Calculated properties

HSEsol gives Tl3TaS4 in I-43m a volume per atom of 27.8 Å3/atom. Measurements on it find a volume of 28.20 Å³/atom (diffraction). GGA-PBE predicts that Rh5Fe2Sc in I4/mmm, tetragonal has a volume per atom of 14.2 Å3/atom. r²SCAN predicts that FeMnGd2C4 in Pmc2_1, orthorhombic has a volume per atom of 12.0 Å3/atom. GGA-PBE gives Li4As2O7 in C2, monoclinic a volume per atom of 13.4 Å3/atom. r2SCAN+D4 gives NH4PI4 in P-1, triclinic a volume per atom of 26.5 Å3/atom. r2SCAN+U gives FeMnF5 in C2/c, monoclinic a volume per atom of 13.2 Å3/atom. r2SCAN+rVV10 gives Mn2NiP3O9F3 in P6_3mc, hexagonal a volume per atom of 11.6 Å3/atom. GGA-PBE predicts that Pt3ScCa6 in P6_3mc, hexagonal has a volume per atom of 28.1 Å3/atom. r2SCAN+U predicts that Fe4CoMgO8 in C2/m, monoclinic has a volume per atom of 10.5 Å3/atom. r²SCAN gives NaHS in Cc, monoclinic a volume per atom of 22.0 Å3/atom. r2SCAN+U+rVV10 predicts that CoICl in Cc, monoclinic has a volume per atom of 30.6 Å3/atom. GGA-PBE gives CaB2O4 in C2/c a volume per atom of 11.4 Å3/atom. Measurements on CaB2O4 (Pccn) find a volume of 10.35 Å³/atom (diffraction).